{"formula": "Y3GeTaCl5", "sg": "I-4m2, tetragonal", "xc": "r²SCAN+rVV10", "formation energy from the elements [eV/atom]": -1.70}
{"formula": "Cu2VO3", "sg": "C2/m", "xc": "r²SCAN+U", "density ρ [g/cc]": 5.57, "energy above the lowest-energy combination of other phases [meV per atom]": 42, "N(E_F) [per eV per atom]": 0.26}
{"formula": "SrPb2SnTeSe2S", "sg": "Pmmm", "xc": "r²SCAN+rVV10", "magnetic moment [Bohr magnetons per atom]": 0.00}
{"formula": "ZrOS", "sg": "P213, cubic", "xc": "r²SCAN+rVV10", "formation energy from the elements [eV/atom]": -2.84}
{"formula": "Heusler Co2MnSi", "sg": "Fm-3m, cubic", "xc": "r²SCAN", "mean atomic volume [Å³ per atom]": 10.9, "experimental value": "volume = 11.09 Å³/atom (diffraction)"}
{"formula": "Fe2Rh3Si", "sg": "P4/nmm, tetragonal", "xc": "r²SCAN", "bulk modulus [GPa]": 220}
{"formula": "InTi3N5", "sg": "Cm, monoclinic", "xc": "r²SCAN", "magnetic moment [Bohr magnetons per atom]": 0.00}
{"formula": "Y3FeO6", "sg": "Cmc21", "xc": "r²SCAN+U", "shear modulus [GPa]": 66, "elastic modulus [GPa]": 172}